cubic NaRa<sub>2</sub>O<sub>6</sub>Br (space group Fm-3m) by optB88-vdW (remark: without LO-TO splitting) → highest phonon wavenumber at q = 0 (without LO–TO splitting) 580 cm^-1
orthorhombic Hf<sub>2</sub>N<sub>2</sub>Se (space group Immm) by LDA (remark: doubtful: it includes the strain energy of another functional's geometry) → enthalpy of formation -1.8 eV per atom
trigonal Al<sub>6</sub>PAs<sub>2</sub>Sb<sub>3</sub> (space group P3m1) by SCAN+rVV10 → enthalpy of formation -0.3 eV per atom
tetragonal AlMoPt<sub>6</sub> (space group P4/mmm) by PBEsol → density of states N(E) averaged over approximately E<sub>F</sub> ± 0.2 eV 0.785 states/eV per atom, G<sub>Hill</sub> 102.2 GPa, isotropic Young's modulus in the Voigt–Reuss–Hill (VRH) scheme 272.1 GPa, C<sub>11</sub> 373.6 GPa, C<sub>12</sub> 229.0 GPa, C<sub>13</sub> 213.0 GPa
TaSi2 (space group Fddd) by PBEsol → average volume per atom 14 Å³/atom; vs expt.: TaSi2 (P6422): volume = 14.47 Å³/atom (diffraction)
rhombohedral Y<sub>2</sub>Ga<sub>2</sub>AlN<sub>5</sub> (space group R-3m) by PET-OMat-S (machine-learned potential) (remark: without LO-TO splitting) → highest phonon wavenumber at q = 0 (without LO–TO splitting) 648 cm^-1
tetragonal GaAl<sub>3</sub>Sb<sub>4</sub> (space group P-4m2) by PET-OMAD-S (machine-learned potential) (remark: without LO-TO splitting) → highest phonon wavenumber at q = 0 (without LO–TO splitting) 337 cm^-1
cubic La<sub>3</sub>Sn (space group Pm-3m) by AM05 (remark: doubtful) → mean magnitude of the group velocity on the Fermi surface 3.202 10⁵ m/s
tetragonal Sr<sub>2</sub>AlO<sub>4</sub> (space group I4/mmm) by r2SCAN (remark: doubtful) → bulk resistivity at room temperature 99 micro-ohm cm
trigonal SbGa<sub>3</sub>N<sub>3</sub>As (space group P3m1) by r2SCAN (remark: without LO-TO splitting) → highest phonon wavenumber at q = 0 (without LO–TO splitting) 654 cm^-1
monoclinic NaAgTl<sub>2</sub>S<sub>2</sub>Se<sub>2</sub> (space group C2) by HSE06 → hole conductivity effective mass (directional harmonic mean) 0.376 m₀
LiAuO2 (space group C2/m) by PBEsol (remark: doubtful) → hole conductivity effective mass (directional harmonic mean) 1.661 m₀
monoclinic InGa<sub>3</sub>N<sub>4</sub> (space group Pm) by LDA (remark: doubtful: it includes the strain energy of another functional's geometry) → enthalpy of formation -0.6 eV per atom
BaCd2C3N6 (space group C2/m) by PBEsol → direction-averaged optical dielectric constant 4.250, long-wavelength refractive index n<sub>∞</sub> averaged over polarisation directions 2.062
cubic Ba<sub>2</sub>AlVO<sub>6</sub> (space group Fm-3m) by LDA (remark: doubtful: it includes the strain energy of another functional's geometry) → enthalpy of formation -3.1 eV per atom
trigonal AcCuSeO<sub>6</sub> (space group P312) by HSE06 (remark: without LO-TO splitting) → highest phonon wavenumber at q = 0 (without LO–TO splitting) 743 cm^-1
tetragonal CsRb<sub>3</sub>Ca<sub>4</sub>As<sub>2</sub>Sb<sub>2</sub> (space group I4mm) by PBEsol → S-wave velocity of the polycrystalline material 1.740 km/s, Debye temperature from elastic constants 172.6 K
triclinic Ga<sub>2</sub>TeS<sub>5</sub> (space group P1) by PBEsol → enthalpy of formation -0.4 eV per atom
tetragonal ZrIr<sub>5</sub>P (space group P4/mmm) by PET-MAD-S 1.6 (machine-learned potential) → min. optical phonon freq. at Γ (imag. as negative) 89.64 cm^-1
Rh2FeSb (space group I4/mmm) by SevenNet-l3i5 (machine-learned potential) (remark: without LO-TO splitting) → highest phonon wavenumber at q = 0 (without LO–TO splitting) 171 cm^-1
trigonal GeSn<sub>6</sub>C (space group P3m1) by GFN1-xTB (tight binding) → average volume per atom 27 Å³/atom
ScGaAl2N4 (space group Pmm2) by HSE06 → average volume per atom 12 Å³/atom
InSn2 (space group Pnnm), on the lattice of AuSn2 by r2SCAN-L (remark: doubtful) → density of states N(E) averaged over approximately E<sub>F</sub> ± 0.2 eV 0.581 states/eV per atom
tetragonal Hf<sub>4</sub>Mo (space group I4/m) by MACE-MPA-0 (machine-learned potential) → average volume per atom 21 Å³/atom